Fe₂CoPd (P4/mmm, #123) was studied in GGA-PBE, where its magnetic moment equals 1.91 μB per atom.
WTaS4 (P21/m) (at 6 GPa) was studied in r²SCAN+rVV10, where its volume equals 17.5 Å³ per atom.
ordered Sr₀.₅Ba₀.₅HfO₃ (Fm3̄m, #225) was studied in GGA-PBEsol, where its lowest optical phonon at the zone centre (negative if imaginary) equals -131.4 cm⁻¹.
Within r²SCAN, AuSi₂N₃ (Cmc2₁, #36) is found to have a longest distance from Si to its first shell of neighbours of 1.783 Å.
Within PBE+U, TiWO₅ (Pmc2₁, #26) is found to have an electron effective mass of 1.04 electron masses.
Within GGA-PBEsol, TiNbCo₆ (P4/mmm, #123) ([001] axis strained uniaxially by +2%) is found to have a volume of 11.3 Å³ per atom.
Cu₂NiPbS₄ (I4̄, #82) was studied in SevenNet-0 (machine-learned potential), where its lowest optical phonon at the zone centre (negative if imaginary) equals 52.09 cm⁻¹.
Within rigid-ion Morse (force field), Ca₂TiSnO₆ (Pmm2, #25) (remark: doubtful) is found to have a volume of 12.2 Å³ per atom.
LiSbTe₂ (C2, #5) was studied in GGA-PBEsol, where its volume equals 27.7 Å³ per atom.
Within r²SCAN, WMo2 (P-3m1) (+0.5% biaxial strain in the (0001) plane) is found to have a density of states within about 0.2 eV of the Fermi level of 0.505 states/eV per atom, a mean Fermi velocity of 7.927 10⁵ m/s, an energy relative to the unstrained cell of 1.030 meV/atom and a mean in-plane stress, positive in tension of 2.425 GPa.
Within GGA-PBE, a freestanding sheet of ordered W₀.₅Mo₀.₅O₃ (uniaxial strain εyy = +1%, y in-plane and ⊥ shortest lattice vector) is found to have a lattice constant a of 3.717 Å, a lattice constant b of 3.889 Å, a mean distance to the nearest neighbour of 1.784 Å, a height between the outermost atoms of 6.420 Å, a shortest distance from O to its first shell of neighbours of 1.679 Å and a longest distance from O to its first shell of neighbours of 2.087 Å.
2H-AlCuO₂ (P6₃/mmc, #194) was studied in GGA-PBEsol, where its lowest optical phonon at the zone centre (negative if imaginary) equals 75.02 cm⁻¹, its mean electronic relative permittivity equals 5.740, its long-wavelength refractive index (mean over directions) equals 2.396 and its birefringence (extraordinary less ordinary index) equals -0.361. Experiment gives AlCuO2 (R-3m) an electronic permittivity of 3.6 (single crystal, along c, refractive index from interference fringes).
Within GGA-PBE, SrHfSe₃ (Pm3̄m, #221) is found to have a formation energy of -1.46 eV per atom.
Within PBE+D3(BJ), HfSeS (P3̄m1, #164) (+1.5% equibiaxial strain in (0001)) is found to have a computed band gap of 0.36 eV.
Within revPBE, CuInC₂O₆ (R3̄, #148) is found to have a computed band gap of 0.38 eV.
YScAl₄N₆ (Cm, #8) (-0.75% equibiaxial strain in (001)) was studied in r²SCAN, where its volume equals 10.1 Å³ per atom.
Within DFT-LDA, ordered Si₀.₅Ge₀.₂₅Sn₀.₂₅ (Pmma, #51) ([100] axis strained uniaxially by +1.6%) is found to have a density of states within about 0.2 eV of the Fermi level of 0.102 states/eV per atom, an energy relative to the unstrained cell of 1.850 meV/atom and a uniaxial stress, positive in tension of 1.522 GPa.
Within GGA-PBE, LiGaSe₂ (R3m, #160) is found to have a formation energy of -0.82 eV per atom.
CoPtNi (P3m1) was studied in SevenNet-0 (machine-learned potential), where its lowest optical phonon at the zone centre (negative if imaginary) equals 84.01 cm⁻¹.
Within r²SCAN, MgZn₅O₆ (P3m1, #156) ([11̄00] axis strained uniaxially by +2%) is found to have a mean transverse strain of -0.691 %.
Within PBE+U, Rb3Ni2O4 (Cc) is found to have a formation energy of -1.18 eV per atom.
Within AM05, Ti2SiO6 (C2) (remark: doubtful) is found to have a volume of 17.8 Å³ per atom.
V₂SiN₂S₂ (P6̄m2, #187) was studied in GGA-PBEsol, where its bulk modulus equals 203 GPa.
Within PET-OMAD-S (machine-learned potential), SnCdSSe (R3m, #160) is found to have a volume of 23.0 Å³ per atom.
Within MACE-MPA-0 (machine-learned potential), Ta₅V₃N₈ (Fmm2, #42) is found to have a volume of 10.2 Å³ per atom.
La₂Cr₂SiO₉ (C2/m, #12) was studied in PBE+U, where its lattice constant a equals 17.07 Å, its lattice constant b equals 5.761 Å, its lattice constant c equals 7.548 Å and its β of the conventional cell equals 111.4 °.
Within PET-MAD-S 1.6 (machine-learned potential), PbSiCSn (P3m1, #156) is found to have an elastic constant C44 of 3.16 GPa.
NbCl4 (C2/m) (at 1 GPa) was studied in DFT-LDA, where its computed band gap equals 0.83 eV.
HgZn2Sn3P6 (P-4m2) (-3% biaxial strain in the (001) plane) was studied in HSE, where its computed smallest direct gap equals 0.898 eV.
La₂CH₂ (I4̄m2, #119) (at 4 GPa) was studied in r²SCAN, where its volume equals 23.4 Å³ per atom.
Within GGA-PBE, SnIn2 (Fm-3m) is found to have a density of 6.029 g/cm³, a mean distance to the nearest neighbour of 3.147 Å, a lattice constant a of 7.267 Å and a mean distance from the Sn site to its 8 nearest neighbours of 3.147 Å.
ordered Hf₀.₂₅Ti₀.₇₅ (P6̄m2, #187) (at the lattice parameters of HfZr₃) was studied in GGA-PBE, where its density of states within about 0.2 eV of the Fermi level equals 1.297 states/eV per atom and its mean Fermi velocity equals 2.251 10⁵ m/s.